Within BLYP, MAX-phase Mo2GaC is found to have a calculated band gap Eg of 0.00 eV. Experiment gives it a band gap of 0 eV (MAX phase, a metal, no gap).

Within PBE+D3(BJ), trigonal Nb2Se3Te in P-3m1 (P-3m1 ordered phase, 5% dissimilar pairs) is found to have a volume per atom of 21.7 Å³ per atom.

tetragonal Na2SrSiS4 in I-42m was studied in HSE06@PBE, where its calculated band gap Eg equals 4.09 eV. In the lab, Na2SrSiS4 (trigonal) shows a band gap of 3.87 eV.

monoclinic GeSi5N8 in Pm (biaxially strained by -0.75% in the (100) plane) was studied in LDA, where its hole eff. mass (directional harmonic avg.) equals 1.101 m_e, its strain energy Es equals 1.911 meV atom⁻¹ and its mean in-plane stress σ∥ (positive = tensile) equals -3.639 GPa.

Within PBEsol, trigonal LaScO3 in P3m1 is found to have a ρ of 5.681 g/cm³, a mean NN distance of 2.180 Å, a lattice constant a of 3.679 Å, a lattice parameter c of 5.780 Å and a Sc-site bond length averaged over the 4 nearest neighbours of 2.098 Å. In experiments on LaScO3 (perovskite, Pnma), the density is 5.786 g/cm³ (from unit-cell volume).

trigonal In4TeSe2S in P3m1 was studied in MACE-MPA-0+D3(BJ) (machine-learned potential), where its Hill shear modulus equals 12.51 GPa, its VRH Young's modulus equals 32.77 GPa, its single-crystal elastic constant C11 equals 58.25 GPa, its single-crystal elastic constant C12 equals 21.45 GPa, its single-crystal elastic constant C13 equals 14.49 GPa and its single-crystal elastic constant C33 equals 45.02 GPa.

Within r2SCAN, orthorhombic In2B3As5 in Imm2 is found to have a ρ of 5.651 g/cm³, a mean NN distance of 2.212 Å, a lattice constant a of 3.679 Å, a length of lattice vector b of 18.52 Å, a lattice parameter c of 5.493 Å and an As-site bond distance averaged over the first neighbor shell of 2.155 Å.

Within PBE, a 2D form of SnO (under an in-plane biaxial strain of +0.5%) is found to have a strain energy Es of 0.171 meV atom⁻¹ and an avg. in-plane σ2D (tension > 0) of 0.148 N/m.

orthorhombic WCrO6 in Cmmm was studied in PBEsol, where its volume per atom equals 13.8 Å³ per atom.

Within PBE, rhombohedral K6NbSbSe8 in R3 is found to have a formation energy of -1.00 eV atom⁻¹.

Within PET-OMAD-S (machine-learned potential), orthorhombic HfTiSiGe in Pmm2 (remark: without LO-TO splitting) is found to have a maximum zone-center phonon frequency (no LO-TO splitting) of 355 cm-1.

orthorhombic W2TiVO8 in Pmmm (biaxially strained by +3% in the (001) plane) was studied in PBE (remark: doubtful), where its DOS within ~0.4 eV of EF equals 0.684 states/eV per atom, its strain energy Es equals 33.40 meV atom⁻¹ and its mean in-plane stress σ∥ (positive = tensile) equals 15.44 GPa.

Within PBE+U, trigonal BaNi2Si2O8 in P-3m1 is found to have a formation energy of -2.32 eV atom⁻¹.

cubic BaMgFeH6 in F-43m was studied in HSE06, where its calculated Eg (direct) equals 3.224 eV.

orthorhombic Cu3Ag3Sn2 in Pmm2 (biaxially strained by +1% in the (001) plane) was studied in PBEsol, where its largest Ag–ligand distance in the first coordination shell equals 3.017 Å and its strain perpendicular to the (001) plane equals -1.301 %.

Within LDA, Hf2TiVN4 in Cmmm (+2% biaxial strain in the (001) plane) is found to have a magnetization M of 0.10 μB/atom.

Within rSCAN, rhombohedral InBAsSb in R3m (P = 3 GPa) is found to have a DOS within ~0.2 eV of EF of 0.304 states/eV per atom and a mean carrier speed at the Fermi energy of 9.898 10⁵ m/s.

monoclinic In5AlSb6 in Cm was studied in PET-OMat-S (machine-learned potential) (remark: without LO-TO splitting), where its maximum zone-center phonon frequency (no LO-TO splitting) equals 277 cm-1.

Within HSE06@PBE, Mg3Al2S6 in R3 is found to have a calculated Eg (direct) of 4.095 eV.

Within MACE-MPA-0+D3(BJ) (machine-learned potential), orthorhombic SnPbSi2O8 in Imm2 is found to have a volume per atom of 10.6 Å³ per atom.

rhombohedral Au4Zn in R-3m (biaxially strained by +1.2% in the (0001) plane) was studied in PBE, where its mean in-plane stress σ∥ (positive = tensile) equals 1.540 GPa.

Within PBEsol, cooperite (PtS) (+3% biaxial strain in (100), no Poisson relaxation) is found to have a minimum optical phonon frequency ω_min at the Γ point (imaginary modes negative) of 100.5 cm-1.

Within PBE, orthorhombic AgCuS in Cmcm is found to have a lattice constant a of 3.974 Å, a length of lattice vector b of 6.838 Å, a lattice parameter c of 8.468 Å, a ρ of 5.874 g/cm³, a mean NN distance of 2.330 Å and a distance from silver to the closest atom in its first coordination shell of 2.440 Å. As measured, it has a = 4.06, b = 6.66, c = 7.99 Å (diffraction, on the paper's own axes) and a density of 6.194 g/cm³ (stromeyerite, X-ray density).

trigonal PbCdSe2 in P3m1 was studied in r2SCAN, where its volume per atom equals 33.7 Å³ per atom.